- HgVAl<sub>4</sub>Se<sub>8</sub> (F-43m, cubic): DFT-PBEsol net magnetic moment 0.2 μB per atom
- TlMnW2O8 (P2/c): DFT-r2SCAN net magnetic moment 0.3 μB per atom
- BaNiF4 (Cmc21), -0.75% uniaxial strain along [100]: DFT-PBEsol net magnetic moment 0.3 μB per atom
- CoCuCr4O8 (F-43m), on the lattice of CoCuRh4O8: DFT-PBEsol (remark: doubtful) net magnetic moment 0.8 μB per atom
- Ti<sub>3</sub>Nb<sub>2</sub>Cr<sub>3</sub>N<sub>8</sub> (Pm, monoclinic): DFT-PBEsol net magnetic moment 0.4 μB per atom
- Ba<sub>2</sub>MnHgS<sub>4</sub> (P4/mmm, tetragonal), +1.5% shear strain between [100] and [001]: DFT-PBE net magnetic moment 0.5 μB per atom
- Sr<sub>3</sub>Ni<sub>2</sub>O<sub>5</sub> (Cm, monoclinic): DFT-r2SCAN net magnetic moment 0.2 μB per atom
- Co<sub>3</sub>Fe (Pm-3m, cubic): DFT-PBE net magnetic moment 1.9 μB per atom
- Fe4Ni (Fmmm), -2% biaxial strain in the (001) plane: DFT (LDA) net magnetic moment 2.0 μB per atom [measured: unstrained Fe0.8Ni0.2 (alloy): saturation moment per atom 2.22 μB]
- Ta<sub>4</sub>OsFe<sub>2</sub>Ir (R-3m, rhombohedral), -3.6% uniaxial strain along [0001]: DFT-r2SCAN net magnetic moment 0.5 μB per atom
- V<sub>6</sub>O<sub>13</sub> (hexavanadium tridecaoxide) (C2/m, monoclinic), -1% biaxial strain in the (001) plane: DFT-PBE net magnetic moment 0.2 μB per atom
- CrTe (Fm-3m): DFT-PBE net magnetic moment 2.0 μB per atom [measured: CrTe (hexagonal pyrrhotite structure, P63/mmc): saturation moment per atom 1.2 μB (0 K)]
- Fe<sub>4</sub>N (tetrairon nitride) (Pm-3m, cubic), +1% uniaxial strain along [001], other dimensions held: DFT-PBE net magnetic moment 2.0 μB per atom [measured: unstrained Fe4N (Pm-3m): saturation moment per atom 1.772 μB (powder, magnetization)]
- A15 V<sub>3</sub>Al, spins alternating (111) planes: DFT-PBEsol net magnetic moment 0.0 μB per atom
- Ag<sub>2</sub>FeC<sub>2</sub>O<sub>6</sub> (R-3, rhombohedral): DFT-r2SCAN net magnetic moment 0.0 μB per atom
- Sr<sub>2</sub>GaMnO<sub>5</sub>F (Pmmm, orthorhombic): DFT-PBEsol (remark: not the ground state) net magnetic moment 0.3 μB per atom
- SrNiCd (Pnma): DFT-PBE net magnetic moment 0.0 μB per atom
- MnFeSb (P4/nmm): DFT-PBEsol net magnetic moment 0.0 μB per atom
- Mn3Fe3GaGe (P4mm), +2.25% biaxial strain in the (001) plane: WC net magnetic moment 1.5 μB per atom
- NiPS3 (C2/m), +1.8% shear strain between [010] and [001]: rev-vdW-DF2 net magnetic moment 0.0 μB per atom
- FeCoPdNi (Pmmm, orthorhombic): DFT-r2SCAN net magnetic moment 1.5 μB per atom [measured: Fe0.25Co0.25Ni0.25Pd0.25 (alloy, Fm-3m): saturation moment per atom 1.478 μB (magnetization isotherm at 50 K)]
- V<sub>2</sub>TaCrC<sub>4</sub> (C2/m, monoclinic): DFT-r2SCAN net magnetic moment 0.2 μB per atom
- Pb<sub>2</sub>TiTaO<sub>6</sub> (Pmm2, orthorhombic), at 1.5 GPa: DFT-PBE net magnetic moment 0.1 μB per atom
- MnZnS2 (Cm), +1% biaxial strain in the (001) plane, other dimensions held: r2SCAN+rVV10 net magnetic moment 0.0 μB per atom